Calculated properties

| Crystal | Space group | System | lab value | Functional | Bulk modulus B_0 [GPa] |
|---|---|---|---|---|---|
| FPrS | P4/nmm | - | - | DFT (PBE) | 96 |
| Rb2Nb3Re3Te6 | P-6 | - | - | DFT (r2SCAN) | 28 |
| NbO4Si | I41/amd | - | - | DFT (r2SCAN) | 218 |
| La4Ni3O8 | I4/mmm | - | bulk modulus 134 GPa (synchrotron powder XRD in a diamond anvil cell) | r2SCAN+rVV10 | 154 |
| NOsRe2W | P63mc | - | - | DFT (r2SCAN) | 400 |
| Pd2InBi2 | P4/mmm | - | - | DFT (r2SCAN) | 58 |
| K2O8Se2Sr | R-3m | - | - | DFT (r2SCAN) | 45 |
| B2Ba2MgO6 | R-3m | - | - | DFT (r2SCAN) | 99 |
| Ca6PbBiO2 | Fm-3m | - | - | DFT (r2SCAN) | 57 |
| BaMnSn | P4/nmm | - | - | DFT (r2SCAN) | 34 |
| B3Ir2 | C2/m | - | - | DFT (r2SCAN) | 243 |
| Al2Ga2GdY | P-6m2 | - | - | DFT (r2SCAN) | 74 |
| CrRh | P4/mmm | - | - | DFT (r2SCAN) | 185 |
| WGaB | Cmcm | - | - | DFT (r2SCAN) | 246 |
| GdIrSi3 | I4mm | - | - | DFT (r2SCAN) | 137 |
| EuNiSi | I41md | - | - | DFT (r2SCAN) | 84 |
| Gd2In | P63/mmc | - | - | DFT (r2SCAN) | 54 |
| BaAgSb | P63/mmc | - | - | r2SCAN+rVV10 | 46 |
| C5LuTi4 | R-3m | - | - | DFT (r2SCAN) | 231 |
| CoCrFeSi | F-43m | - | - | DFT (r2SCAN) | 249 |
| B2Rh3Y | P6/mmm | without spin polarization | - | DFT (r2SCAN) | 225 |
| ReO3-type F3Sc | - | - | bulk modulus 61 GPa (290 K, neutron powder diffraction) | DFT (r2SCAN) | 99 |
| B4IrLu | Cmmm | - | - | DFT (r2SCAN) | 244 |
| Al3Ta2Zn | R-3m | - | - | DFT (r2SCAN) | 166 |